Ti3NbHg2C2 (P3m1) by r²SCAN -> magnetization M 0.0 μ_B/atom
Li2HfN2 (P-3m1) by r²SCAN+rVV10 -> magnetization M 0.0 μ_B/atom
LuOBr (P4/nmm) by HSE06 -> calculated bandgap energy 5.5 eV
Cu3FePdO8 (R3m) by r²SCAN -> magnetization M 0.1 μ_B/atom
RbZr2HTe2 (P4/mmm) by r²SCAN -> magnetization M 0.0 μ_B/atom
TlCuS2 (Pna21) by PBE -> atomic volume 23 Å³ per atom; vs observed: TlCuS2 (I-42d): volume 21.87 Å³/atom (diffraction)
lutetium sulfide (Lu2S3) (R-3c) by r²SCANh -> ΔHf -2.4 eV atom⁻¹
montroseite vanadium oxyhydroxide by r²SCAN -> highest magnetic moment on any atom 1.53 μ_B, volume magnetization μ0M 0.67 T, E(lowest non-FM order) − E(FM) 4 meV per magnetic atom
Tl2CdSiTe4 (I-42m) by r²SCAN+rVV10 -> ΔHf -0.3 eV atom⁻¹
Li2CrCl4 (C2/m) by PBE -> volumetric mass density 2.41 g cm⁻³, ΔE vs. competing phases 53 meV per atom, atomisation energy per atom 3.34 eV atom⁻¹
NaFeO2 (R32) by the learned potential PET-OMATPES, at its own relaxed structure and not DFT's -> equilibrium volume predicted by a machine-learned interatomic potential 16.32 Å³ per atom, formation energy E_f from a purely MLIP-based relaxation -1.608 eV atom⁻¹, energy above the hull after geometry optimization with a machine-learning force field alone 122 meV per atom
cubic perovskite CsHgF3 (Pm-3m) by PBE -> magnetization M 0.0 μ_B/atom
BaErFe4O7 (C2) by r²SCAN+U -> ΔHf -2.2 eV atom⁻¹
Na6Mn5Te8 (C2) by r²SCAN (remark: the magnetic order is undecided) -> highest magnetic moment on any atom 4.34 μ_B, volume magnetization μ0M 0.10 T, E(lowest non-FM order) − E(FM) -201 meV per magnetic atom
Na2Ac2V3O10 (I4/mmm) by r²SCAN+U -> ΔHf -2.9 eV atom⁻¹
LiSbS2 (C2/m), no spin by r²SCAN -> volumetric mass density 3.56 g cm⁻³, atomisation energy per atom 3.29 eV atom⁻¹
Cs2NaMn3F12 (R-3) by PBE -> ΔHf -2.6 eV atom⁻¹
Ba2SnS4 (Ama2) by PBE -> magnetization M 0.0 μ_B/atom
Sc2Hf4O11 (P1) by PBE -> calculated minimum direct band gap 4.35 eV
Si2(CN2)N2 (Aea2) by HSE06 -> calculated bandgap energy 5.8 eV
TlMnO4 (Pnma) by r²SCAN -> atomic volume 16 Å³ per atom
lithium tetrafluoroborate (LiBF4) (P-42m) by r²SCAN+rVV10 -> magnetization M 0.0 μ_B/atom
BaBiAuO2 (Cmcm) by r²SCAN+rVV10 -> ΔHf -1.5 eV atom⁻¹
RbMgI2Br (P4/mbm) by r²SCAN -> magnetization M 0.0 μ_B/atom